| formula | space group | case | method | remark | net spin moment [Bohr magnetons per atom] | measured |
|---|---|---|---|---|---|---|
| tetragonal Fe2CuSr3O6 | P4/mmm, No. 123 | uniaxial strain ∥ [100]: +2.25%, transverse dimensions constant | DFT-PBE | - | 0.56 | - |
| hexagonal VSSe | P-6m2, No. 187 | - | DFT-PBE | - | 0.27 | - |
| triclinic Mn3Li5Si2O10 | P1, No. 1 | - | DFT-r2SCAN | - | 0.20 | - |
| trigonal HfVSSe3 | P3m1, No. 156 | AFM stacking of FM (10-10) layers | vdW-DF-cx | - | 0.00 | - |
| cubic iron monosilicide | Fm-3m, No. 225 | - | DFT-HSE06 | not the ground state | 1.45 | FeSi (phase not stated): saturation moment per atom 0.1 μB (5 K, disordered alloy, per Fe atom, magnetisation measurements) |
| hexagonal GaNdGe | P-6m2, No. 187 | - | DFT-r2SCAN | not the ground state | 1.17 | - |
| rhombohedral FeRuIn2O6 | R3, No. 146 | in the Bi2RuFeO6 lattice | WC | doubtful | 0.31 | - |
| Fe7Ge4 | P-6m2 | +1% biaxial strain in the (11-20) plane | DFT-r2SCAN | - | 1.49 | - |
| L12 AlFe3 | Pm-3m | - | WC | - | 1.65 | AlFe3 (Fm-3m): saturation moment per atom 1.3 μB |
| rhombohedral Ti2NiFeO6 | R3, No. 146 | under biaxial strain of -1% in the (0001) plane | DFT-PBE | - | 0.60 | - |
| tetragonal Ni4Ti2Hf2Si7 | I4/mmm, No. 139 | - | DFT-PBE | - | 0.00 | - |
| monoclinic FeSc2Si2 | C2/m, No. 12 | - | DFT-PBE | - | 0.00 | - |
| trigonal Ga2InNi6Mn3 | P-3m1, No. 164 | under biaxial strain of +2.4% in the (0001) plane | DFT-PBEsol | - | 1.03 | - |
| tetragonal SnInMn6C2 | P4/mmm, No. 123 | - | DFT (LDA) | - | 0.71 | - |
| triclinic CoNa4P2O8 | P-1, No. 2 | - | DFT-r2SCAN | - | 0.20 | - |
| orthorhombic FeNi | Fmmm, No. 69 | - | DFT-PBE | - | 1.57 | Fe0.5Ni0.5 (alloy, Fm-3m): saturation moment per atom 1.65 μB (magnetisation) |
| Ce2CoO4 | I4/mmm | - | DFT-PBE | - | 0.41 | - |
| tetragonal Ni6PtFe | P4/mmm, No. 123 | +2% [110] uniaxial strain | DFT-PBE | - | 0.86 | - |
| orthorhombic NiNaSiO4 | P212121, No. 19 | - | PBE+U | - | 0.00 | - |
| cubic perovskite potassium manganese trifluoride | Pm-3m, No. 221 | - | HSEsol | - | 0.00 | - |
| rhombohedral MnNi3K2F12 | R-3m, No. 166 | - | DFT-r2SCAN | - | 0.50 | - |
| La2NiAlO6 | R-3 | - | rSCAN | - | 0.10 | - |
| hexagonal FeMnAs | P-62m, No. 189 | - | DFT-r2SCAN | - | 1.60 | - |
| cubic LaCoO3 | Pm-3m | at 10 GPa | r2SCAN+rVV10 | doubtful | 0.00 | LaCoO3 (phase not stated): saturation moment per atom 0.14 μB (film, 10 K, epitaxially strained on LSAT(111)) |